HSE run on zinc indium manganese sulfide (Zn2In3MnS8) (R-3m) finished: magnetic moment per atom = 0.29 Bohr magnetons per atom
AM05 run on C4Cl2F6Te (C2/c) (remark: doubtful: it includes the strain energy of another functional's geometry) finished: E_f = -0.75 eV/atom
rigid-ion Morse (force field) run on cubic perovskite CaZrO3 finished: mean atomic volume = 14.0 Å^3/atom [experimental value: volume = 12.99 Å³/atom (diffraction)]
HSE06+D3(BJ) run on TiSn2Se6 (R-3) (remark: doubtful) finished: computed smallest valence-to-conduction band gap at the same k-point = 0.698 eV
r²SCAN run on B8AsP3Sb4 (C2) finished: electron effective mass = 0.28 m_e
GGA-PBEsol run on HfCrPd6 intermetallic (P4/mmm) finished: magnetic moment per atom = 0.35 Bohr magnetons per atom
TASK run on MoGeO4 (P-421m) finished: density of states N(E) averaged over approximately EF ± 0.4 eV = 0.172 states/eV per atom, spin polarisation in the vicinity of the Fermi level = 99.99 %, largest atomic spin magnetic moment = 1.899 μB
WC run on Ba2YNbO6 (Fm-3m) (remark: doubtful) finished: orientationally averaged effective hole mass (harmonic average) = 1.462 m_e
HSE12 run on Sn2GeSi5 (Ima2) (remark: doubtful: it includes the strain energy of another functional's geometry) finished: energy relative to the Amm2 ordering = 7.949 meV per atom
GGA-PBEsol run on cobalt iridium germanide (CoIr2Ge4) (C2/m) finished: mean atomic volume = 14.9 Å^3/atom
HSE run on strontium zirconium oxide (SrZrO3) (Cmcm), under +5.4% shear between [100] and [001] finished: mean nearest-neighbor separation = 2.183 angstrom, shortest O nearest-neighbour distance = 2.084 angstrom, maximum first-shell bond length around oxygen = 2.103 angstrom
r²SCAN run on zirconium sulfide (ZrS3) (P21/m), under +2.25% shear between [001] and [010] finished: electron effective mass = 0.74 m_e
HSE run on yttrium lead silicide (Y2PbSi) (Amm2) finished: computed Eg = 0.00 eV
r2SCAN+D3(BJ) run on YClAt2 (R3m) finished: E_f = -1.83 eV/atom
HSE run on RhCu intermetallic (Pm-3m) finished: magnetic moment per atom = 0.62 Bohr magnetons per atom
HSE run on VCo2Pb (Fm-3m) (remark: doubtful: the cell isn't fully relaxed) finished: computed Eg = 0.00 eV
optB88-vdW run on Ni5O8 (F-43m) (remark: doubtful: the run may have ended in a false, metastable or unconverged electronic or spin state) finished: density of states N(E) averaged over approximately EF ± 0.4 eV = 0.646 states/eV per atom, largest atomic spin magnetic moment = 0.000 μB
MN12-SX run on MgAl2SiO6 (R-3) finished: computed Eg = 8.07 eV
BLYP run on YSe (F-43m) finished: bulk modulus B0 = 46 GPa [experimental value: YSe (Fm-3m): bulk modulus = 82 GPa (powder, high-pressure energy-dispersive XRD)]
r²SCAN run on Zn2PN3 (Cmc21), +2.4% strain applied along the [100] axis finished: mean atomic volume = 10.6 Å^3/atom
SevenNet-l3i5 (machine-learned potential) run on Ni2CoAl5 intermetallic (Imm2) finished: E_f = -0.40 eV/atom
MS0 run on CsRbAgBi (Ama2) finished: ΔE relative to P21/m = 5.31 meV per atom
HSE run on tantalum germanide (TaGe2) (P6222) finished: density of states N(E) averaged over approximately EF ± 0.2 eV = 0.305 states/eV per atom, arithmetic mean of the Voigt and Reuss shear moduli = 122.6 GPa, polycrystalline Young's modulus (Hill) = 296.2 GPa, C11 = 309.0 GPa, C12 = 80.39 GPa, C13 = 80.13 GPa
MACE-MPA-0 (machine-learned potential) run on cobalt copper oxide (CoCuO4) (I41md), 8 GPa finished: mean atomic volume = 9.1 Å^3/atom
HSE run on rubidium lithium tungsten oxide (RbLiWO4) (P63) finished: computed Eg = 6.23 eV
HLE17 run on C13H16Ru (P212121), 2 GPa finished: computed smallest valence-to-conduction band gap at the same k-point = 3.322 eV
MACE-MPA-0 (machine-learned potential) run on RuWMoO8 (Cm), -1.5% biaxial strain in the (100) plane finished: strain energy per atom = 7.497 meV per atom, mean in-plane normal stress in the tension-positive convention = -5.648 GPa
r²SCAN run on strontium silver fluoride (SrAg6F8) (R-3) finished: E_f = -1.73 eV/atom
MN12-SX run on C12H8N2Te4 (P-1), 0.5 GPa finished: computed Eg = 0.00 eV
GGA-PBEsol run on L12-ordered CoPt3, parallel spins finished: unit-cell parameter a = 3.829 angstrom, mass density = 19.06 g/cm³, mean nearest-neighbor separation = 2.707 angstrom [experimental value: CoPt3 (L1_2, Pm-3m): a = 3.84 Å]
WC run on tetragonal CrB, 10 GPa finished: density of states N(E) averaged over approximately EF ± 0.2 eV = 0.500 states/eV per atom
PET-OMAD-S (machine-learned potential) run on BaCa3Mg4Sb4H4 (I4mm) finished: arithmetic mean of the Voigt and Reuss shear moduli = 22.76 GPa, polycrystalline Young's modulus (Hill) = 57.11 GPa, C11 = 70.43 GPa, C12 = 26.14 GPa, C13 = 27.30 GPa, C33 = 50.82 GPa